r²SCANh predicts that C5H5Cl3Hf (P21/m) (at 1.5 GPa) has a calculated band gap of 4.76 eV.
rVV10 gives NbPt4Se8Te2 (P3m1) (at 0.5 GPa) a calculated band gap of 0.00 eV.
TPSS gives Mg7CdSi4 (P-43m) (applied [110]–[001] shear of +1.5%) a calculated band gap of 0.00 eV.
DSH predicts that BaSrPb4O6 (Amm2) has a calculated band gap of 2.62 eV.
HSE06 hybrid DFT predicts that KNaPo (P4/nmm) has a calculated band gap of 1.92 eV.
DFT (PBEsol) predicts that In2Al4As3Bi3 (P3m1) has a calculated band gap of 0.00 eV.
In experiments on ZnS (P63mc), the band gap is 3.91 eV (2H, 2 K, gap at Gamma). r2SCAN meta-GGA gives wurtzite ZnS (P63mc) a calculated band gap of 2.79 eV.
r²SCAN-L gives ZrNbCAs (P63mc) a calculated band gap of 0.00 eV.
optPBE-vdW gives ScSbS (P4/nmm) a calculated band gap of 0.00 eV.
HSE06 hybrid DFT gives U2NiZnSn2 (P-6m2) (+3% (0001) biaxial strain, out-of-plane dimension fixed) a calculated band gap of 0.00 eV.
SG4 predicts that Hf3Sn (Pm-3n) has a calculated band gap of 0.00 eV.
DFT (PBEsol) predicts that Hf3NbO8 (P-4m2) has a calculated band gap of 0.00 eV.
Experimentally, CsAu (Pm-3m) at ambient pressure has an optical gap of 2.5 eV (strong excitonic absorption threshold, weaker absorption at lower energies, optical absorption). PBE0@PBE gives CsAu (Pm-3m) (at 8 GPa) a calculated band gap of 1.11 eV.
DD-PBE0 predicts that SrPdBr6 (R-3) has a calculated band gap of 1.95 eV.
HSE06 hybrid DFT gives inverse trirutile WV2O6 (remark: doubtful) a calculated band gap of 1.43 eV.
DFT-LDA predicts that CoPt2Pd2 (I4/mmm) (under 15 GPa pressure) has a calculated band gap of 0.00 eV.
HSE06 hybrid DFT predicts that CaYZn2Ga2 (P-3m1) (+2% biaxial strain in the (0001) plane) has a calculated band gap of 0.00 eV.
HSE06 hybrid DFT predicts that NaInHfF6 (P312) (+3% (10-10) biaxial strain, out-of-plane dimension fixed) has a calculated band gap of 5.75 eV.
HSE06 hybrid DFT predicts that Ag2ZnSnS4 (Ama2) has a calculated band gap of 1.15 eV.
DFT-LDA predicts that CrNiF6 (R-3) (-3% (0001) biaxial strain, out-of-plane dimension fixed) (remark: doubtful: the run may have ended in a false, metastable or unconverged electronic or spin state) has a calculated band gap of 0.00 eV.
HSE06@PBE gives Sn2Pb2GeSTe4 (Imm2) (-0.5% biaxial strain in the (001) plane) a calculated band gap of 0.79 eV.
HSEsol gives Ga2AlNAs2 (P3m1) (in the unit cell of Ga2AlNP2) a calculated band gap of 0.00 eV.
In experiments on unstrained Ag (Fm-3m), the band gap is 0 eV (a metal, no gap). HSE06 hybrid DFT predicts that fcc Ag (under biaxial strain of +0.75% in the (111) plane) has a calculated band gap of 0.00 eV.
HSE06 hybrid DFT gives In4Ga3AlAs8 (P-4m2) (uniaxial strain ε = -3% along [110]) a calculated band gap of 0.81 eV.
DFT-LDA predicts that SnGe4Te5 (Cm) (uniaxial strain ε = -1% along [100]) has a calculated band gap of 0.31 eV.
PBEsol+DMFT gives Co2Pt (Cmcm) (uniaxial strain ε = -1.2% along [100]) a calculated band gap of 0.00 eV.
mBEEF predicts that Ga8TeSe4S3 (P3m1) (under 4 GPa pressure) has a calculated band gap of 0.56 eV.
evGW0@r²SCAN gives Ge4SeTe3 (Pm) (uniaxial strain ε = +0.8% along [100]) a calculated band gap of 0.20 eV.
optB88-vdW predicts that ZrSeTe (P3m1) (under biaxial strain of -2.4% in the (0001) plane) has a calculated band gap of 0.00 eV.
HSE06 hybrid DFT gives FeC4O4 (Ibam) (uniaxial strain ε = +2% along [100]) a calculated band gap of 3.07 eV.
rev-vdW-DF2 predicts that TaW3SSe7 (P3m1) (uniaxial strain ε = -1% along [11-20]) has a calculated band gap of 0.00 eV.
In experiments on PdTe (P63/mmc), the band gap is 0 eV (NiAs type, a metal, no gap). r²SCAN-L predicts that kotulskite (PdTe) (P6_3/mmc) has a calculated band gap of 0.00 eV.